{"formula": "NaCoF₆", "sg": "R3̄, #148", "case": "in the unit cell of NaIrF₆", "xc": "SCAN+rVV10", "average DOS within approximately ±0.2 eV of the Fermi level [states/eV per atom]": 0.921, "spin polarization near EF [%]": -100, "largest local magnetic moment (spin contribution) [μB]": 1.260}
{"formula": "Na₂PdC₂", "sg": "P3̄m1, #164", "case": "under uniaxial strain of -2.4% in the [0001] direction", "xc": "r²SCAN", "volume per atom [Å3/atom]": 17.6}
{"formula": "CuAl₄InO₈", "sg": "R3m, #160", "xc": "HSEsol", "min. optical phonon freq. at Γ (imag. as negative) [cm⁻¹]": 103.2}
{"formula": "Li₃LaBi₂", "sg": "P3̄m1, #164", "xc": "GGA-PBEsol", "volume per atom [Å3/atom]": 23.7, "experiment": "volume 24.06 Å³/atom (200 K, diffraction)"}
{"formula": "Mn₆Zn₂CN", "sg": "Fm3̄m, #225", "xc": "LDA", "volume per atom [Å3/atom]": 10.2}
{"formula": "PbBr₃", "sg": "C2/m, #12", "xc": "r2SCAN+rVV10", "unit-cell edge length a [Å]": 9.889, "unit-cell edge length b [Å]": 4.800, "unit-cell parameter c [Å]": 11.79, "calculated density [g/cm^3]": 5.589, "mean nearest-neighbour distance [Å]": 2.862, "cell angle beta (conventional cell) [degrees]": 108.4}
{"formula": "Cr₂InB₂", "sg": "Cmmm, #65", "xc": "r²SCAN", "volume per atom [Å3/atom]": 10.7}
{"formula": "PbGeO₄", "sg": "Pnc2, #30", "xc": "LAK", "calculated band gap Eg [eV]": 0.72}